Compound, Space group, System, Functional, Debye temperature from elastic constants [K], experimental value
tetragonal BeCd₂ZnTe₄, #82, -, GGA-PBEsol, 206.4, -
tetragonal Cs₂TeI₄, #139, -, GGA-PBEsol, 94.07, -
cubic Nb₆SnIr, #200, -, PET-OMAD-S (machine-learned potential), 336.8, -
MgHgO2, C2/c, -, GGA-PBEsol, 316.3, -
tetragonal PtPd₂In, #123, -, r²SCAN, 264.1, -
orthorhombic NaLiCa₂AsP, #25, superlattice with 1/1 periodicity, GGA-PBEsol, 325.4, -
tetragonal TiZrInGa, #99, -, GGA-PBEsol, 359.7, -
monoclinic Cd₄SSe₂Te, #8, -, SevenNet-0 (machine-learned potential), 162.7, -
orthorhombic Nb₃TiC₂N₂, #25, -, GGA-PBEsol, 763.9, -
trigonal BaMg₅P₄, #164, -, optB88-vdW, 402.4, -
CaRuO3, Cmcm, -, GGA-PBEsol, 580.7, "Debye temperature 607 K (polycrystal, calorimetric, low-temperature heat capacity)"
W2IrRh, I4/mmm, -, GGA-PBEsol, 431.2, -
trigonal NaIrS₂, #164, -, GGA-PBEsol, 315.8, -
trigonal Cd₃Zn₃S₂Se₄, #156, -, GGA-PBEsol, 229.4, -
trigonal InGa₂N₂As, #156, -, HSE06, 378.3, -
orthorhombic ordered Ge₀.₅Si₄.₅C, #25, -, PET-MAD-S 1.6 (machine-learned potential), 637.3, -
orthorhombic V₄NiPd, #65, -, GGA-PBEsol, 417.4, -
orthorhombic RbCuZnSe₂, #67, -, PET-MAD-S 1.6 (machine-learned potential), 151.8, -
tetragonal ordered Ba₀.₅Sr₀.₅Cu, #123, -, GGA-PBEsol, 192.2, -
rhombohedral ordered Mg₀.₈Zn₀.₂O, #166, -, GGA-PBEsol, 784.4, -
trigonal Mg₅ZnS₂Te₄, #156, -, GGA-PBEsol, 215.9, -
defect chalcopyrite CdAl₂Te₄, -, -, GGA-PBEsol, 192.0, -
orthorhombic CsRbNa₂Zr₂O₆, #38, -, HSE06, 280.4, -
orthorhombic CsCuF₅, #71, -, GGA-PBEsol, 223.0, -
tetragonal MgWRh₂, #123, -, r²SCAN, 395.2, -
tetragonal Rb₂Mg₂AsSb, #99, -, GGA-PBEsol, 214.9, -
monoclinic ZrNbAl₆, #12, -, GGA-PBEsol, 610.8, -
monoclinic Sr₃CaAu₄As₄, #12, -, GGA-PBEsol, 237.7, -
orthorhombic ScIn₂AlN₄, #38, -, GGA-PBEsol, 455.8, -
orthorhombic AlB₃P₂Sb₂, #35, -, PET-OMAD-S (machine-learned potential), 448.8, -
MoAg, Amm2, -, GGA-PBEsol, 328.8, -
orthorhombic ordered Ta₀.₂₅Nb₀.₇₅N, #35, -, GGA-PBEsol, 723.3, -